[HSE06@PBE] KBiF4 [R-3m]: theoretical band gap Eg = 6.15 eV
[r²SCAN] Mg3Zn3Al4N8 [C2], -3% uniaxial strain along [010]: theoretical band gap Eg = 2.48 eV
[GW (G0W0 from PBE)] Y2ScAlO6 [P-6m2], at 3 GPa: theoretical band gap Eg = 5.50 eV
[GW (G0W0 from PBE)] NaBrF2 [R-3m], on the lattice of NaIF2: theoretical band gap Eg = 6.78 eV
[r²SCAN] SnGe2O6 [C2/c], +1% biaxial strain in the (001) plane: theoretical band gap Eg = 2.97 eV
[PBE] Ta₂TiVC₄ [C2/m, monoclinic], ε_[010] = -1%, uniaxial: theoretical band gap Eg = 0.00 eV
[AM05+SOC] B2 MgTl, (001) in-plane biaxial strain of +1.5%: theoretical band gap Eg = 0.00 eV; vs experiment: unstrained MgTl (Pm-3m): band gap = 0 eV (a metal, no gap)
[PBE0] B3 aluminum phosphide, +3.38% shear, axes [110] and [001]: theoretical band gap Eg = 2.74 eV; vs experiment: unstrained AlP (F-43m): band gap = 2.45 eV (300 K, indirect)
[HSE06@PBE] beta-HGaO2 [Pmn21]: theoretical band gap Eg = 5.09 eV; vs experiment: HGaO2 (Pnma): band gap = 4.9 eV (nanostructure, UV-vis absorption)
[PBEsol] BaNiWSnO₆ [F-43m, cubic]: theoretical band gap Eg = 0.95 eV
[GW (G0W0 from PBE)] GaAl₂PAs₂ [I-4m2, tetragonal]: theoretical band gap Eg = 2.03 eV
[PBEsol] Co₃Sn₃Si [Cm, monoclinic], (001) in-plane biaxial strain of +1%: theoretical band gap Eg = 0.00 eV
[HSE06@PBE] Ba3MgNb2O9 [P-3m1], at 10 GPa: theoretical band gap Eg = 4.75 eV
[PBEsol] ordered Sc₀.₈₇₅Ga₀.₁₂₅N [R-3m, rhombohedral] (remark: doubtful: the gap is so narrow that the bands may be crossed or inverted): theoretical band gap Eg = 0.11 eV
[r²SCAN] PtCu₄ [Immm, orthorhombic]: theoretical band gap Eg = 0.00 eV
[PBE+D3] InGa₃Te₂Se₂ [P3m1, trigonal], ε_[0001] = +2%, uniaxial: theoretical band gap Eg = 0.18 eV
[LDA] BiSbSe2Te [R3m], +0.75% biaxial strain in the (0001) plane: theoretical band gap Eg = 0.19 eV; vs experiment: unstrained BiSbSe2Te (alloy, R-3m): band gap = 0.26 eV (5 K, onset of infrared transmittance)
[r²SCAN] Hg₃Se₂Te [P3m1, trigonal], at the lattice parameters of Cd₃Se₂Te: theoretical band gap Eg = 0.00 eV
[r2SCAN+rVV10] Ge₈SSe₄Te₃ [Pm, monoclinic]: theoretical band gap Eg = 0.80 eV
[GW (G0W0 from PBE)] 6H-silicon carbide, at 12 GPa, starting from the P63mc structure (form 2): theoretical band gap Eg = 2.93 eV; vs experiment: SiC (6H, P63mc) at ambient pressure: band gap = 3.0 eV (298 K)
[HSE06] sodium niobate [R3m, rhombohedral], (0001) in-plane biaxial strain of +1.5%: theoretical band gap Eg = 3.84 eV; vs experiment: unstrained NaNbO3 (Pbcm): band gap = 3.26 eV
[LDA] Au2Cu [P63/mmc]: theoretical band gap Eg = 0.00 eV
[HSE06@PBE] ordered GaTe₀.₂₅Se₀.₇₅ [P3m1, trigonal], ε_[1-100] = +1.5%, uniaxial: theoretical band gap Eg = 0.94 eV
[PBE0@PBE] cubic double perovskite Sr₂ZnMoO₆: theoretical band gap Eg = 4.76 eV; vs experiment: Sr2ZnMoO6 (I4/m): band gap = 2.7 eV (powder, diffuse reflectance)
[GW (G0W0 from PBE)] WMoSe₂Te₂ [P3m1, trigonal], ε_[1-100] = -1.6%, uniaxial (remark: doubtful): theoretical band gap Eg = 0.85 eV
[HSEsol] ordered Hf₀.₅Zr₀.₅Se₂ [I-4m2, tetragonal], ε_[001] = +3%, uniaxial (remark: doubtful: the step to a band edge, which was taken from another method's bands, may not hold here): theoretical band gap Eg = 0.48 eV
[GW (G0W0 from PBE)] ordered AlP₀.₇₅As₀.₂₅ [Amm2, orthorhombic], ε_[010] = +1.2%, uniaxial: theoretical band gap Eg = 2.07 eV
[LDA (VWN)] gallium(II) sulfide, free-standing 2D crystal, +6% in-plane uniaxial strain perpendicular to the shortest lattice vector: theoretical band gap Eg = 1.53 eV
[HSE06@PBE] Na2S3 [Cmc21]: theoretical band gap Eg = 2.14 eV
[r2SCAN+rVV10] YSc₂GaN₄ [I4/mmm, tetragonal]: theoretical band gap Eg = 0.88 eV
[r2SCANh] MgMnTe2 [P-4m2], +2.4% uniaxial strain along [001]: theoretical band gap Eg = 3.37 eV
[PBE] ordered Zr₀.₅Ti₀.₅O₂ [Cmmm, orthorhombic]: theoretical band gap Eg = 2.06 eV; vs experiment: Zr0.5Ti0.5O2 (alloy, Pbcn): band gap = 3.65 eV (diffuse reflectance at room temperature)